Calculated properties

Q: What does PET-OMAD-S (machine-learned potential) give for ordered In0.6Ga0.4N [R3m, no. 160]?
A: The lowest optical phonon at the zone centre (negative if imaginary) is 54.77 cm⁻¹.

Task: estimate the PBE result for ordered MgS0.5Se0.5 [P-4m2, no. 115].
Answer: lattice constant a 4.132 Å, lattice constant c 5.835 Å, density 2.661 g/cm³, mean distance to the nearest neighbour 2.508 Å, shortest distance from Se to its first shell of neighbours 2.575 Å and longest distance from Se to its first shell of neighbours 2.575 Å

In the lab, unstrained Mg17La2 (P63/mmc) shows a volume of 25.05 Å³/atom (diffraction).
Q: What does PET-MAD-S 1.6 (machine-learned potential) give for Mg17La2 [P63/mmc] (-3% biaxial strain in the (11-20) plane)?
A: The volume is 23.5 Å³/atom.

Q: What does r²SCAN give for H2 O6 Te1 Zr1 [R-3, no. 148] (remark: doubtful)?
A: The hole mass (harmonic mean over directions) is 1.113 m_e.

When InN (P63mc) is measured, the volume is 15.39 Å³/atom (diffraction).
Q: What does PBEsol give for rock salt indium nitride [Fm-3m, no. 225]?
A: The volume is 12.6 Å³/atom.

Task: estimate the HSE06 result for Au1 B1 Se2 [P3m1, no. 156].
Answer: calculated band gap 0.00 eV

Q: What does PBE give for the hafnium vanadium nitride HfVN2 [P4/mmm, no. 123] (-1.2% uniaxial strain parallel to [100]) (remark: not the ground state)?
A: The lattice constant c is 4.397 Å, the density is 10.18 g/cm³, the mean distance to the nearest neighbour is 2.185 Å, the shortest distance from V to its first shell of neighbours is 2.185 Å, the longest distance from V to its first shell of neighbours is 2.198 Å and the mean transverse strain is 0.298 %.

Q: What does PET-MAD-S 1.6 (machine-learned potential) give for HgTiNSb [P3m1] (remark: doubtful: it relaxed to a cell whose proportions differ from the given one's by over 8%)?
A: The volume is 23.2 Å³/atom.

Task: estimate the PBEsol result for C5 Ge2 Si5 [P3m1, no. 156] (under 1 GPa pressure).
Answer: volume 12.2 Å³/atom

Q: What does PBEsol give for Pb2GaTaN4 [P4mm]?
A: The volume is 14.6 Å³/atom.

In the lab, unstrained Ti4AlN3 (413 MAX phase, P63/mmc) shows a = 2.988, c = 23.372 Å and a density of 4.7 g/cm³.
Q: What does PBE give for Ti4AlN3 MAX phase (+1.2% uniaxial strain parallel to [11-20])?
A: The lattice constant c is 23.40 Å, the density is 4.713 g/cm³, the mean distance to the nearest neighbour is 2.183 Å, the shortest distance from Al to its first shell of neighbours is 2.837 Å, the longest distance from Al to its first shell of neighbours is 3.031 Å and the mean transverse strain is -0.256 %.

Task: estimate the PBE result for K2CuAs [Cmcm] (at 1.5 GPa).
Answer: volume 27.1 Å³/atom

Task: estimate the LAK result for the scandium zinc thallium carbide ScZnTlC2 [P-4m2, no. 115] (remark: doubtful).
Answer: density of states within about 0.2 eV of the Fermi level 0.170 states/eV per atom

Q: What does PBEsol give for the hafnium tantalum niobium nitride HfTa2Nb2N5 [Amm2, no. 38]?
A: The formation energy is -1.28 eV/atom.

Task: estimate the SevenNet-0 (machine-learned potential) result for Hg1 Sb1 Se2 [R-3m, no. 166].
Answer: shear modulus (Hill average) 10.15 GPa, Young's modulus (Hill average) 28.54 GPa, elastic constant C11 70.62 GPa, elastic constant C12 44.32 GPa, elastic constant C13 40.44 GPa and elastic constant C33 62.03 GPa

Task: estimate the PBEsol result for HfW2VN2 [P4mm] (at 2 GPa).
Answer: density of states within about 0.2 eV of the Fermi level 0.410 states/eV per atom

In the lab, FeSe2 (Pnnm) shows a formation enthalpy of -108.7 kJ/mol (298 K).
Task: estimate the PBE+D3(BJ) result for FeSe2 (iron diselenide) [P6_3/mmc, no. 194].
Answer: formation energy -0.24 eV/atom

Task: estimate the PBE result for NiSi2 [Fm-3m] (+3% biaxial strain in the (001) plane).
Answer: density of states within about 0.2 eV of the Fermi level 0.305 states/eV per atom, mean Fermi velocity 6.807 10⁵ m/s, energy relative to the unstrained cell 8.402 meV/atom and mean in-plane stress, positive in tension 3.504 GPa

Task: estimate the SevenNet-0+D3(BJ) (machine-learned potential) result for the tin zinc oxide Sn3ZnO4 [Pmm2, no. 25] (ordered, space group Pmm2, 35% unlike pairs) (remark: doubtful: it relaxed to a cell whose proportions differ from the given one's by over 8%).
Answer: volume 16.0 Å³/atom

Q: What does PBEsol give for intermetallic FePt2Ni2 [Imm2, no. 44]?
A: The density is 14.77 g/cm³, the mean distance to the nearest neighbour is 2.466 Å, the lattice constant a is 2.647 Å, the lattice constant b is 3.606 Å, the lattice constant c is 13.27 Å and the mean distance from the Fe site to its 12 nearest neighbours is 2.599 Å.

Task: estimate the LDA result for intermetallic Ni2Al5 [R-3m, no. 166] (ε_biax = +0.8% in the (0001) plane).
Answer: lattice constant a 2.813 Å, lattice constant c 42.16 Å, density 4.350 g/cm³, mean distance to the nearest neighbour 2.474 Å, shortest distance from Ni to its first shell of neighbours 2.415 Å and longest distance from Ni to its first shell of neighbours 2.433 Å

Q: What does PBEsol give for Se [Pmma] (+1.5% biaxial strain in the (010) plane, other dimensions held) (remark: doubtful)?
A: The energy relative to the unstrained cell is 3.668 meV/atom.

In experiments on ZnSe (F-43m), the electronic permittivity is 5.9.
Task: estimate the PBEsol result for wurtzite zinc selenide [P6_3mc, no. 186] (remark: doubtful).
Answer: mean electronic relative permittivity 7.272

When CO2 (Pa-3) at ambient pressure is measured, the volume is 14.82 Å³/atom (150 K, diffraction).
Task: estimate the PBEsol result for CO2 [P3221] (at 10 GPa).
Answer: volume 6.8 Å³/atom

Task: estimate the PET-OMAD-S (machine-learned potential) result for the cesium gold bromide CsAu2Br3 [Cmcm, no. 63].
Answer: volume 32.0 Å³/atom

Q: What does HSE06 give for ScTaO4 (scandium tantalate) [P-4m2, no. 115] (lattice parameters set to YTaO4 values)?
A: The calculated smallest direct gap is 4.131 eV.

Task: estimate the PBE+U result for the nickel copper tin oxide Ni3Cu2SnO8 [P6_3mc, no. 186].
Answer: volume 10.9 Å³/atom

Task: estimate the r²SCAN result for HfSnS4 [Pc].
Answer: mean electron effective mass 0.61 m_e

Task: estimate the r²SCAN result for C1 N1 Ti1 W1 [P-3m1, no. 164] (ε_biax = +0.75% in the (0001) plane) (remark: doubtful: it includes the strain energy of another functional's geometry).
Answer: energy relative to the unstrained cell -3.012 meV/atom

Task: estimate the PBEsol result for Br2 O5 Sr3 V2 [I4/mmm, no. 139].
Answer: formation energy -2.56 eV/atom

Q: What does WC give for Al2 As1 Ga1 Sb2 [Imm2, no. 44]?
A: The hole mass (harmonic mean over directions) is 0.112 m_e.

Q: What does PBE give for the indium gallium aluminum nitride InGaAl2N4 [P3m1, no. 156]?
A: The mean electron effective mass is 0.19 m_e.